DFT results

With DFT-PBE, we obtain for AlSc2N3 (C2/m, monoclinic) (uniaxial strain ε = -4.5% along [100]) (remark: doubtful: the gap is so narrow that the bands may be inverted) a reciprocal of the direction-averaged inverse hole effective mass of 0.415 m₀. With DFT (r2SCAN), we obtain for Be4Se3S (P-43m) an average volume per atom of 16.5 Å^3/atom. Calculations on V2Bi2O7 (Fd-3m, cubic) with PBE+U yield a largest local magnetic moment (spin contribution) of 1.060 Bohr magnetons. With DFT-PBEsol, we obtain for an atomically thin sheet of Nb2SSe3 (at the lattice parameters of Mo2SSe3) a density of electronic states g(E) within roughly 0.2 eV on either side of the Fermi level of 0.987 states/eV per atom. Calculations on VLi2F6 (P-3m1, trigonal) with DFT (r2SCAN) (remark: doubtful: it includes the strain energy of another functional's geometry) yield a formation energy per atom of -3.07 eV/atom. Calculations on Al7PtTi4 (Pmmm, orthorhombic) with EAM (force field) yield an average volume per atom of 16.8 Å^3/atom. With DFT-PBE, we obtain for Ta2MoGa (Fm-3m) an average volume per atom of 16.8 Å^3/atom. With PET-MAD-S 1.6 (machine-learned potential), we obtain for AlGa3TlP5 (R3m, rhombohedral) an average volume per atom of 21.7 Å^3/atom. With DFT-PBEsol, we obtain for fluorite-type PtAl2 (Fm-3m) (on the lattice of PtGa2) a density of electronic states g(E) within roughly 0.2 eV on either side of the Fermi level of 0.395 states/eV per atom, an average Fermi velocity of 10.00 10⁵ m/s, a Voigt–Reuss–Hill shear modulus of 40.90 GPa, an aggregate Young's modulus Y (VRH) of 111.1 GPa, an elastic stiffness constant C11 of 176.1 GPa and an elastic stiffness constant C12 of 107.6 GPa. With PBE0@PBE, we obtain for AuRbSe (Cmcm, orthorhombic) a computed Eg of 3.32 eV. With PBE+D3(BJ), we obtain for ZnMgO2 (R-3m, rhombohedral) ((0001) biaxial strain, ε∥ = +2.4%, ε⊥ = 0) a computed Eg of 2.36 eV. Measurements on ZnMgO2 (alloy, P63mc) find a band gap of 4.5 eV (film). Calculations on Zr3Al3C5 (P63/mmc) (at 1.5 GPa) with DFT (r2SCAN) yield an average volume per atom of 12.1 Å^3/atom. Calculations on zinc-blende SiGe with rSCAN yield a relative energy E_rel (reference: Imm2 structure) of 9.09 meV/atom. Calculations on InGa4P4Sb (R3m) with DFT-PBEsol yield an average volume per atom of 22.7 Å^3/atom. Calculations on L10 GaTi ([001] axis strained by +2.4%, remaining dimensions unchanged) with MACE-MPA-0 (machine-learned potential) (remark: without LO-TO splitting) yield a maximum zone-center phonon frequency (no LO-TO splitting) of 222 1/cm. With MACE-MPA-0 (machine-learned potential), we obtain for Re2MoO9 (P4/mmm, tetragonal) ((100) plane strained biaxially by +1%) an E_strained − E_unstrained of 4.743 meV/atom and an average in-plane stress (tensile positive) of 5.330 GPa. Calculations on BiCd2 (P-6m2, hexagonal) with MACE-MPA-0 (machine-learned potential) (remark: without LO-TO splitting) yield a maximum zone-center phonon frequency (no LO-TO splitting) of 89 1/cm. With DFT-PBE, we obtain for ZnCdSeTe (P3m1, trigonal) ((10-10) plane strained biaxially by -1.5%) an E_strained − E_unstrained of 3.411 meV/atom and an average in-plane stress (tensile positive) of -1.183 GPa. Calculations on CuLi2As (Fm-3m, cubic) with PET-MAD-S 1.6 (machine-learned potential) (remark: without LO-TO splitting) yield a maximum zone-center phonon frequency (no LO-TO splitting) of 391 1/cm. With DFT-PBEsol, we obtain for AlYSi2O7 (C2, monoclinic) (remark: doubtful: it includes the strain energy of another functional's geometry) a formation energy per atom of -3.06 eV/atom. Calculations on Zn6HgCdS8 (P3m1, trigonal) with DFT-PBE (remark: doubtful: it includes the strain energy of another functional's geometry) yield a formation energy per atom of -0.67 eV/atom. Calculations on Zr3HfSe8 (Pm, monoclinic) with HSE06@PBE yield a computed Eg of 1.38 eV. With DFT-PBE, we obtain for TiCuLi2NaSe4 (P-42m, tetragonal) (at 4 GPa) an a of 6.026 angstrom, a lattice constant c of 5.571 angstrom, a theoretical density of 3.810 g/cc, an average nearest-neighbor distance of 2.450 angstrom, a smallest first-neighbour distance of lithium of 2.522 angstrom and a longest Li–neighbour distance in the first coordination sphere of 2.522 angstrom. Calculations on Sn9Si7 (Cm, monoclinic) with LAK (remark: doubtful: it includes the strain energy of another functional's geometry) yield a formation energy per atom of 0.20 eV/atom. With DFT-PBE, we obtain for AlIn6Sb7 (Cm, monoclinic) an average nearest-neighbor distance at the 4-coordinate In site of 2.867 angstrom. Calculations on VTiO4 (Pmn2_1, orthorhombic) with DFT (LDA) yield a net magnetization of 0.17 μB/atom. With DFT (LDA), we obtain for NbPb2ScO6 (Pmm2, orthorhombic) (uniaxial strain ε = +1.6% along [010]) an average volume per atom of 13.3 Å^3/atom. Calculations on Ta2O5 (Cmmm, orthorhombic) (uniaxial strain ε = -1.5% along [001]) with DFT-PBE yield a longest O–neighbour distance in the first coordination sphere of 2.231 angstrom and an average transverse strain of 0.111 %. Calculations on monoclinic InGaO3 (C2/m) (-0.8% biaxial strain in the (001) plane) with DFT-PBEsol yield an a of 12.90 angstrom, a unit-cell parameter b of 3.207 angstrom, a lattice constant c of 6.053 angstrom, a theoretical density of 6.301 g/cc, an average nearest-neighbor distance of 1.900 angstrom and a smallest first-neighbour distance of indium of 2.108 angstrom. Calculations on In3Al2P3As2 (Cm) with DFT-PBEsol yield an a of 13.59 angstrom, a unit-cell parameter b of 4.088 angstrom, a lattice constant c of 10.04 angstrom, a theoretical density of 4.394 g/cc, an average nearest-neighbor distance of 2.443 angstrom and a β angle of the conventional unit cell of 119.7 degrees. With DFT (r2SCAN), we obtain for TaKS3 (R3m, rhombohedral) (at 6 GPa) a computed smallest direct gap of 1.584 eV. Calculations on WSnO5 (I4mm, tetragonal) with MACE-MPA-0 (machine-learned potential) yield an average volume per atom of 19.4 Å^3/atom.